Calculated properties

We ran MACE-MPA-0 (machine-learned potential) on GaBiSe2 (R-3m) and found that its bulk modulus is 35 GPa.
We ran DFT (PBEsol) on MnFe2PdPt2 (P4mm) (on the lattice of MnFe2PdNi2) and found that its bulk modulus is 342 GPa.
When Ag2AlF5 (Immm) is calculated with PET-MAD-S 1.6 (machine-learned potential), the bulk modulus is 74 GPa.
When Ti3Fe2Pt (P4/mmm) is calculated with DFT (PBEsol), the bulk modulus is 209 GPa.
We ran DFT (PBEsol) on Ti2NbAl (P4/mmm) and found that its bulk modulus is 129 GPa.
We ran hybrid DFT (HSE06) on NaLiZnS2 (Cm) (on the lattice of NaLiMnS2) and found that its bulk modulus is 34 GPa.
We ran PET-OMat-S (machine-learned potential) on Pt2B (P4/mmm) and found that its bulk modulus is 247 GPa.
When cubic NaTaO3 is calculated with B3LYP, the bulk modulus is 206 GPa.
When CaBi2SnO6 (P-6m2) is calculated with SevenNet-l3i5 (machine-learned potential), the bulk modulus is 110 GPa.
We ran MEAM (force field) on fcc Li and found that its bulk modulus is 13 GPa. In the lab, Li (Im-3m) shows a bulk modulus of 11.1 GPa (polycrystal, 295 K, ultrasonic pulse-echo).
When Ti4B3C (Pm-3m) is calculated with DFT (PBEsol), the bulk modulus is 202 GPa.
When Ba2AlBi5 (I4mm) is calculated with DFT (r2SCAN), the bulk modulus is 29 GPa.